Calculated properties

Mo5Ag(100) [P2/m], 5.3 Å film; r²SCAN+SOC; near-Fermi-level density of states (DOS, window half-width ≈ 0.2 eV) 0.767 states/eV per atom
HfZr2C2N [P3m1], neutral C monovacancy (V_C) (next to 3 Hf and 3 Zr), 24-atom cell, from the pure elements; HSE (remark: doubtful: it includes the strain energy of another functional's geometry); E_form 2.1 eV
Y3Zn2Ga [P4/mmm], neutral O interstitial defect (O_i), 24-atom cell, from the pure elements; HSE (remark: doubtful: it includes the strain energy of another functional's geometry); E_form -4.3 eV
RbPO3 [P21/c]; HSE; a-axis length 6.580 Å; b-axis lattice constant 4.275 Å; c lattice constant 13.32 Å; density 3.187 g/cc; nearest-neighbor distance averaged over all atoms 1.800 Å; lattice parameter β (conventional cell) 113.8 degrees [measured: a = 6.479 Å (printed as c of the P21/n cell, on the paper's own axes)]
Ti3MoCu2(110) [P4/mmm], 8.9 Å film; r²SCAN+SOC; specific surface energy 2.1 J m-2
Hf2NbCN2(110) [I4mm], 11.2 Å film; r²SCAN+SOC; near-Fermi-level density of states (DOS, window half-width ≈ 0.2 eV) 0.293 states/eV per atom
ordered W0.25Mo0.75 [Pm-3n], neutral W monovacancy (V_W), 32-atom cell; BEEF-vdW; near-Fermi-level density of states (DOS, window half-width ≈ 0.4 eV) 0.701 states/eV per atom
ordered Mg0.5Cd0.5S0.5Te0.5(11-20) [R3m], 6.5 Å film; HISS+SOC; calculated band gap E_g 2.8 eV
HfVZrCrN4 [Pmm2]; HSE; near-Fermi-level density of states (DOS, window half-width ≈ 0.4 eV) 0.127 states/eV per atom; degree of spin polarisation around E_F -38.82 %; G_Hill 172.4 GPa; E_Hill 416.8 GPa; highest Γ-point phonon frequency of the simulation cell 607.6 cm⁻¹; highest spin magnetic moment among all atomic sites 2.602 Bohr magnetons
SrPt6Ga4 [P-6m2], neutral C interstitial, 33-atom cell, from the pure elements; optPBE-vdW (remark: doubtful: it includes the strain energy of another functional's geometry); E_form 3.6 eV
Fr3K2AgSb2 [R-3m], neutral Sb on the Ag site (Sb_Ag), 32-atom cell, from the pure elements; HSE (remark: doubtful: it includes the strain energy of another functional's geometry); E_form 1.0 eV
Au2Ag3(001) [C2/m], 9.1 Å film; r²SCAN+SOC; workfunction 4.3 eV